First-principles data

Within PBE, BaCu2 (space group Fd-3m) is found to have a calculated band gap of 0.0 eV.

Within r2SCAN+rVV10, the AsBeRb (0001) surface (space group P63/mmc) (remark: may be polar) is found to have a surface energy of 1.1 J/m2.

M'-type DyO4Ta was studied in r2SCAN, where its density equals 9.24 g/cm³ and its energy above competing phases equals -71 meV/atom.

the BaIn5Lu4 (001) surface (space group P4/mmm) (another cut of the same face) was studied in PBE, where its surface energy equals 0.7 J/m2.

Within our DFT code (PBEsol), Si: the Si(001) surface with 4 Cl and 2 Si added, structure ba7151 is found to have an energy from the start of -1.67 eV.

Within DD-r2SCANH with spin-orbit coupling, BiO2Tl (space group P21/m) is found to have an excess of the least direct gap over the band gap by DD-r2SCANH of 0.76 eV.

the HgMg2 (013) surface (space group Pnma) was studied in RPBE, where its adsorption energy of H by RPBE equals -0.10 eV, its adsorption energy of CO by RPBE equals -0.18 eV and its adsorption energy of H less that of CO by RPBE equals 0.08 eV.

AsO4Tm (space group I41/amd) was studied in r2SCAN, where its volume equals 13 Å³/atom.

AlO16Rh3V4 (space group C2/m) was studied in r2SCAN, where its calculated band gap equals 1.3 eV.

Within HSE06, ordered CuAlSe0.5S1.5 (space group C2) is found to have a calculated least direct gap of 2.88 eV.

Sc2O3 (space group R-3c) was studied in r2SCAN, where its magnetic moment equals 0.0 μB/atom.

4H-SiC, doped with 10^20.5 cm⁻³ Al and 10^19.8 cm⁻³ Ge, grown at 2200 °C with anion share 1 was studied in VASP (PBEsol) (remark: in holes, at the solubility limit), where its log10 of the doping limit per cm³ equals 20.70.

Within r2SCAN+rVV10, the L12 In3Y (111) surface is found to have a work function of 4.1 eV.

Within our DFT code (LDA, rigid bands), the H/Ge1Si1/H structure charged to 5E12 electrons/cm² is found to have a Stark shift of the gap of 11 meV.

GeK2O4Zn (space group I-4) was studied in r2SCAN, where its formation energy equals -1.9 eV/atom.

BiLaNi (space group P63/mmc) was studied in PBE, where its formation energy equals -0.6 eV/atom.

Within RPBE harmonic vibrations, Rh3Ag/Rh(111), 100 °C is found to have a C-O stretch of atop CO of 2014 cm⁻¹.

Within rev-vdW-DF2 (on a learned potential's structures, which DFT didn't relax again where its forces were small, with any size correction from that potential's own relaxations), LiOH·H2O (space group C2/m) is found to have a migration barrier for Li by vacancies in all three directions of 0.97 eV.

Within r2SCAN, ordered Rb0.5Li0.5YO2 (space group P2/m) is found to have a calculated least direct gap of 4.43 eV.

FeO4V (space group Cmcm) was studied in r2SCAN+U, where its volume equals 12 Å³/atom. As measured, it has a volume of 11.86 Å³/atom (diffraction).

Within RPBE, Pd3Ag/Pt(111) at −1.5% strain, 120 °C is found to have a lowest exchange energy with the second layer of 0.02 eV.

Ru2Y (space group Fd-3m) was studied in PBE, where its calculated band gap equals 0.0 eV. When Ru2Y (C14, P63/mmc) is measured, the band gap is 0 eV (a metal, no gap).

Within r2SCAN, Ba2HPt2 (space group Immm) is found to have a magnetic moment of 0.0 μB/atom.

the Au8Mg (0001) surface (space group P-62m) was studied in r2SCAN, where its surface energy equals 0.9 J/m2.